Simulation summary

DFT (r2SCAN) run on LaPdTl in P-62m finished: shear modulus = 26 GPa, tensile modulus = 70 GPa
r2SCAN+rVV10 run on BiSc3Te2 in C2/m finished: shear modulus = 37 GPa, tensile modulus = 93 GPa
r2SCAN+rVV10 run on RbMgCl3 in P63/mmc finished: shear modulus = 17 GPa, tensile modulus = 42 GPa
r2SCAN+rVV10 run on FeNiSi in Pnma finished: shear modulus = 87 GPa, tensile modulus = 224 GPa
DFT (r2SCAN) run on CdGe4MgY4 in P4/mbm finished: shear modulus = 58 GPa, tensile modulus = 139 GPa
DFT (r2SCAN) run on BiCuOSe in P4/nmm finished: shear modulus = 33 GPa, tensile modulus = 88 GPa [measured: Young's modulus = 78.8 GPa (powder, 300 K)]
r2SCAN+U run on O6ScV2 in Pc finished: shear modulus = 69 GPa, tensile modulus = 175 GPa
r2SCAN+U run on CaCo4O8 in C2/m finished: shear modulus = 60 GPa, tensile modulus = 150 GPa
r2SCAN+U run on CrO4Sr2 in I4/mmm finished: shear modulus = 81 GPa, tensile modulus = 203 GPa
r2SCAN+rVV10 run on Au2Bi5Sr5 in C2/m finished: shear modulus = 17 GPa, tensile modulus = 45 GPa
DFT (r2SCAN) run on L12 LuPd3 finished: shear modulus = 56 GPa, tensile modulus = 149 GPa
r2SCAN+rVV10 run on Ca3In2As4 in Pnnm finished: shear modulus = 33 GPa, tensile modulus = 83 GPa